Simulation summary

hexagonal Ga3N2As [P63mc] by r2SCAN meta-GGA → lattice constant a 3.428 Å, lattice constant c 17.34 Å
monoclinic Cd3S2Se [Cc], (010)-oriented surface, thickness t = 10.9 Å by PET-MAD-S 1.6 (machine-learned potential) → surface energy 0.38 J/m2
PtPd5 [P-6m2], Ag substituting for Pd (site 2 of 3), 1 in 45 by PET-OMat-S (machine-learned potential) → substitution energy -0.03 eV
rhombohedral ordered Ge0.125Si0.875 [R3m], In_{Si} (site 12 of 14), site fraction 1/42 by DFT (PBEsol) (remark: doubtful) → substitution energy 1.15 eV
Y3Au5 [P-62m] by PET-OMAD-S (machine-learned potential) → bulk modulus 102 GPa
hexagonal Cu3Sc3SiGe2 [P-62m], (10-10)-oriented surface, thickness t = 22.2 Å by DFT (PBEsol) → density of states within about 0.2 eV of the Fermi level 0.272 states/eV per atom
Ag6Al [C2/m], (001) surface, 18.8 Å film by mBEEF → density of states within about 0.2 eV of the Fermi level 0.276 states/eV per atom
orthorhombic CrLaCl3F3 [Fmm2] by optPBE-vdW (remark: doubtful) → hole mass (harmonic mean over directions) 4.277 m_e
monoclinic ordered AlP0.6As0.4 [Cm], (010)-oriented surface, thickness t = 5.9 Å by HSE06 hybrid DFT → calculated band gap 1.02 eV
Ta7Fe6 [R-3m], (10-11) surface, 4.2 Å film by DFT (PBEsol) → magnetic moment 0.60 μB/atom
ilmenite-type MgGeO3 by DFT (PBEsol) → volume 9.8 Å³/atom [measured: volume = 9.67 Å³/atom (diffraction)]
ZrRhCuIn [F-43m], (110) surface, 11.3 Å film by WC (remark: doubtful: it includes the strain energy of another functional's geometry) → surface energy 1.75 J/m2
MnAlB [C2/m], (010) surface, 5.8 Å film by DFT (PBEsol) → magnetic moment 0.35 μB/atom
monoclinic Y4Ge7 [P21], Sb_{Ge} (site 2 of 7), site fraction 1/28 by DFT (PBEsol) (remark: doubtful: the cells may differ in a second way, such as a distortion that only some of them made, so their differences needn't come from the stated change) → substitution energy 0.38 eV
rhombohedral ordered Cs1.5Na1.5As [R-3m] by AM05 → calculated widest gap near the Fermi level 0.253 eV, calculated gap between filled and empty levels 0.253 eV
rhombohedral PdNb3S6 [R-3], (11-20)-oriented surface, thickness t = 5.8 Å by HSE06 hybrid DFT (remark: doubtful: it includes the strain energy of another functional's geometry) → surface energy 0.38 J/m2
rhombohedral SnY2C [R-3m] by HSE03 → density of states within about 0.4 eV of the Fermi level 0.247 states/eV per atom
cubic Ca2SiGeO6 [Fm-3m] by HSE06 hybrid DFT → bulk modulus 224 GPa
orthorhombic Ge2N2O [Cmc21], P_{N}, 12.5% P doping by EV93 → calculated widest gap near the Fermi level 2.909 eV, calculated gap between filled and empty levels 2.909 eV
α-PbCl2, (001)-oriented surface, thickness t = 14.9 Å by r2SCAN meta-GGA → surface energy 0.33 J/m2
Ti4SnTe8 [R-3m], neutral Ti vacancy (site 2 of 2), 26-atom cell by HISS (remark: doubtful: the moment doesn't fit the electron count, so bands are partly filled on this k-mesh) → calculated gap between filled and empty levels 0.000 eV, net spin moment of the cell 1.5 μB, largest spin moment on one atom 0.953 μB
PdSi2P3 [Imm2], C substituting for P (next to 2 Pd and 2 Si), 1 in 15 by r²SCAN+SOC (remark: doubtful: the average over energy may be far from the value at the Fermi level itself, and can even change the other way) → density of states within about 0.4 eV of the Fermi level 0.188 states/eV per atom
rhombohedral CrRbSe2 [R-3m] by DFT (PBEsol) → bulk modulus 49 GPa
orthorhombic Ge5Si4C [Imm2], neutral Si_{Ge} (site 2 of 5), 50-atom supercell by r²SCAN+SOC (remark: doubtful: the average over energy may be far from the value at the Fermi level itself, and can even change the other way) → density of states within about 0.4 eV of the Fermi level 0.054 states/eV per atom
tetragonal ZnCa2NAs [P4/mmm], P_{As}, 25% P doping by OFR2 → density of states within about 0.4 eV of the Fermi level 0.107 states/eV per atom
RuCuO4, (010) film, about 9 Å thick ({100} on the underlying tetragonal axes), with Se for the outermost O by DFT (PBEsol) → density of states within about 0.2 eV of the Fermi level 0.555 states/eV per atom
trigonal Zn2Ni3Mn [P-3m1] by DFT (PBEsol) → magnetic moment 0.73 μB/atom
hexagonal Cu2Yb [P63/mmc], Pd_{Cu} (site 1 of 2), site fraction 1/24 by SG4 → substitution energy -1.20 eV
GdBi2O4Cl [P4/mmm] by r2SCAN meta-GGA → largest spin moment on one atom 6.883 μB
triclinic Y6Sb2As3Te [P-1], W_{Sb}, site fraction 1/6 by HSE06 hybrid DFT (remark: doubtful: it includes the strain energy of another functional's geometry) → substitution energy 7.74 eV
Ba4CaF10 [I4/m] by HSE06 hybrid DFT → calculated widest gap near the Fermi level 8.688 eV, calculated gap between filled and empty levels 8.688 eV
rhombohedral CuAg3Co3 [R3m] by DFT-LDA (remark: doubtful: it includes the strain energy of another functional's geometry) → formation energy 0.35 eV/atom